Within r2SCAN+rVV10, CsSn2Br5 in No. 140 is found to have a V/N of 33.8 Å3/atom. In the lab, it shows a volume of 34.36 Å³/atom (diffraction).
chalcopyrite lithium indium telluride in No. 122 was studied in r2SCAN, where its theoretical smallest direct gap equals 1.91 eV. As measured, LiInTe2 (I-42d) has a band gap of 1.5 eV (tetragonal, direct).
Mo4O7 in P-1 was studied in r2SCAN, where its compression modulus equals 246 GPa.
Within HSE06, potassium tetrasilicate in No. 2 is found to have a theoretical energy band gap of 5.81 eV.
LiTlI4 in I-4 was studied in r2SCAN+rVV10, where its rigidity modulus equals 5 GPa and its E-modulus equals 13 GPa.
AlB2-type ScZn2 was studied in r2SCAN, where its E_f equals -0.41 eV/atom.
Zn16PbSn7Si8P32 in No. 81 was studied in r2SCANh, where its net magnetic moment μ equals 0.00 μ_B/atom.
Within r2SCAN, Ra2Sc5In3O2 in I4/mmm is found to have a surface energy of the most stable facet and termination of 0.18 J/m2 and a work function ϕ of the energetically favoured termination of the easiest-to-form crystal face of 1.88 eV.
Within r2SCAN+rVV10, Mo2SiO8 in C2221 is found to have a theoretical energy band gap of 1.52 eV.
Co12Ni9Te4 in No. 25 was studied in r2SCAN (remark: the magnetic order is undecided), where its net magnetic moment μ equals 1.08 μ_B/atom.
Within r2SCAN, MgAu2InSn2 in No. 115 is found to have an E_f of -0.34 eV/atom.
Within r2SCAN0, Ba16AgHf3O24 in No. 2 (remark: the magnetic order is undecided) is found to have a max. atomic moment of 0.35 Bohr magnetons and a net magnetization of 0.01 T.
Within HSE06, Sc2SiSe in No. 63 is found to have a theoretical energy band gap of 0.00 eV.
Cs3Ba7N in No. 127 was studied in PBEsol, where its mass density equals 3.34 g/cm³ and its electronic DOS g(E_F) equals 1.72 per eV per atom.
Y18O18(CN2)6Te2Se in No. 162 was studied in r2SCAN, where its rigidity modulus equals 31 GPa and its E-modulus equals 85 GPa.
Mg3Co8InB8 in No. 2 was studied in r2SCAN, where its V/N equals 10.2 Å3/atom.
sodium tetrachloromercurate(II) in No. 227 was studied in r2SCAN+rVV10, where its electron effective mass equals 0.43 m_0.
Within r2SCAN+rVV10, Cs2AuH2(10-14) surface in No. 166 is found to have a surface formation energy of 0.13 J/m2.
ZnAlAsS in No. 160 was studied in r2SCAN, where its mass density equals 3.89 g/cm³, its energy above the convex hull of competing phases equals 3 meV/atom and its cohesive energy per atom equals 3.52 eV/atom.
weberite-type La3TaO7 was studied in r2SCAN+rVV10, where its interband spacing to the next-higher band at the electron band edge equals 0.36 eV, its minimum energy spacing between the highest and second-highest valence bands near the band edge equals 0.03 eV, its m_h* along the lightest direction equals 1.06 m_0, its effective hole mass m_h* along the direction of largest mass equals 5.16 m_0, its splitting between the spin-up and spin-down valence band maxima equals 0.00 eV and its splitting between the top two valence bands at the VBM equals 0.21 eV.
Within an estimate of Ce³⁺'s light (r2SCAN+U ΔSCF and a learned potential's force constants, scaled to measurement), SrLu2O4 in Pnma (site: Sr) is found to have a predicted energy of the 5d–4f luminescence of Ce³⁺ of 2.71 eV.
orthorhombic disodium chromate(111) surface (treated as non-magnetic) was studied in r2SCAN, where its surface formation energy equals 0.38 J/m2.
Within r2SCAN, WNi6Sb in No. 164 is found to have a V/N of 12.1 Å3/atom.
Within r2SCAN, Li15Au17 in No. 225 is found to have an E_f of -0.50 eV/atom.
Within r2SCAN, Ta4GeC2Sb2 in No. 187 is found to have a mass density of 11.00 g/cm³, an energy above the convex hull of competing phases of 55 meV/atom, a cohesive energy per atom of 6.65 eV/atom and an electronic DOS g(E_F) of 0.33 per eV per atom.
K2PtSiTe4 in No. 140 was studied in r2SCAN+rVV10, where its V/N equals 31.3 Å3/atom.
Ni5Pt3O12 in No. 161 was studied in r2SCAN, where its rigidity modulus equals 86 GPa and its E-modulus equals 227 GPa.
Oxygen-site nitrogen (N(O)) in ZrSnO3 in No. 14 was studied in r2SCAN+rVV10, against HSE06's band edges (remark: with a trapped carrier that spread in a larger cell), where its energy depth of the deepest N-related level equals 0.33 eV and its acceptor CTL w.r.t. VBM equals 0.33 eV.
Within r2SCAN, TbVSi in No. 129 is found to have a compression modulus of 101 GPa.
Ti3GeSi2 in No. 62 was studied in r2SCAN, where its V/N equals 15.1 Å3/atom.
ZrGaAl2 in No. 123 was studied in r2SCAN, where its E_f equals -0.49 eV/atom.
Within the study of a defect (r2SCAN+rVV10, against HSE06's band edges), the hydrogen interstitial (H(i)) in Ge2TeI2 in No. 166 is found to have a defect formation energy E_f (E_F at midgap, most favorable chemical potentials) of 1.22 eV.